{"compound": "A15 Zr3Sn", "space_group": "Pm-3n", "method": "GGA-PBEsol", "incompressibility [GPa]": 112}
{"compound": "tetragonal TaZrB2", "space_group": "P4/mmm", "method": "GGA-PBEsol", "incompressibility [GPa]": 215}
{"compound": "tetragonal Ti3Ru2", "space_group": "I4/mmm", "method": "MACE-MPA-0 (machine-learned potential)", "incompressibility [GPa]": 192}
{"compound": "defect chalcopyrite CdGa2S4", "space_group": "I-4", "method": "GGA-PBEsol", "incompressibility [GPa]": 41}
{"compound": "orthorhombic GeSi3", "space_group": "Fmm2", "system": "under uniaxial strain of -1% in the [100] direction", "method": "GGA-PBEsol", "incompressibility [GPa]": 82}
{"compound": "1T-stannic sulfide", "system": "ε_biax = -2% in the (0001) plane", "method": "PBE+D3(BJ)", "incompressibility [GPa]": 40, "experiment": "SnS2 (berndtite, P-3m1): bulk modulus 29 GPa (single crystal, isothermal, linear P-V fit to 5 GPa, static compression)"}
{"compound": "Zn4Te3Se", "space_group": "P-43m", "method": "vdW-DF-cx", "incompressibility [GPa]": 56}
{"compound": "tetragonal Al3AgPtCo", "space_group": "P4mm", "method": "PET-OMat-S (machine-learned potential)", "incompressibility [GPa]": 133}
{"compound": "wurtzite zinc monoxide", "system": "ε_biax = +1% in the (0001) plane", "method": "GGA-PBEsol", "incompressibility [GPa]": 141, "experiment": "unstrained ZnO (P63mc): bulk modulus 141.4 GPa"}
{"compound": "cubic barium monosulfide (BaS)", "space_group": "Fm-3m", "system": "using the SrS cell parameters", "method": "MACE-MPA-0+D3(BJ) (machine-learned potential)", "incompressibility [GPa]": 87, "experiment": "unstrained BaS (6-coordinated): bulk modulus 55.1 GPa"}
{"compound": "fluorite-type strontium dichloride", "method": "GGA-PBEsol", "incompressibility [GPa]": 38, "experiment": "bulk modulus 34.3 GPa"}
{"compound": "NiBiSe", "space_group": "P213", "method": "GGA-PBEsol", "incompressibility [GPa]": 99}
{"compound": "tetragonal AlCuTi", "space_group": "I4mm", "method": "GGA-PBEsol", "incompressibility [GPa]": 134}
{"compound": "monoclinic B4PN3", "space_group": "Cm", "method": "GGA-PBEsol", "incompressibility [GPa]": 285}
{"compound": "AlWC2", "space_group": "P-6m2", "method": "PET-OMat-S (machine-learned potential)", "incompressibility [GPa]": 223}
{"compound": "Ta3TiC4", "space_group": "Pm-3m", "method": "GGA-PBEsol", "incompressibility [GPa]": 329}
{"compound": "orthorhombic Al8SrBa", "space_group": "Cmmm", "method": "GGA-PBEsol", "incompressibility [GPa]": 56}
{"compound": "NaH", "space_group": "Fm-3m", "method": "GGA-PBEsol", "incompressibility [GPa]": 24, "experiment": "bulk modulus 19 GPa (NaCl)"}
{"compound": "PtCuAl", "space_group": "P3m1", "method": "GGA-PBEsol", "incompressibility [GPa]": 171}
{"compound": "hcp elemental lithium", "method": "GGA-PBE", "incompressibility [GPa]": 14, "experiment": "Li (Im-3m): bulk modulus 11.6 GPa (isothermal)"}
{"compound": "tetragonal TaSiC2", "space_group": "P-4m2", "method": "GGA-PBEsol", "incompressibility [GPa]": 218}
{"compound": "Mg3Sb2", "space_group": "P-3m1", "method": "GGA-PBEsol", "incompressibility [GPa]": 45, "experiment": "bulk modulus 38 GPa (trigonal CaAl2Si2-type, 300 K, equation of state fit to powder XRD)"}
{"compound": "cubic zinc telluride (ZnTe)", "space_group": "F-43m", "method": "GGA-PBEsol", "incompressibility [GPa]": 51, "experiment": "bulk modulus 51 GPa (zincblende)"}
{"compound": "tetragonal Ga4PAsSb2", "space_group": "I-42m", "method": "GGA-PBEsol", "incompressibility [GPa]": 61}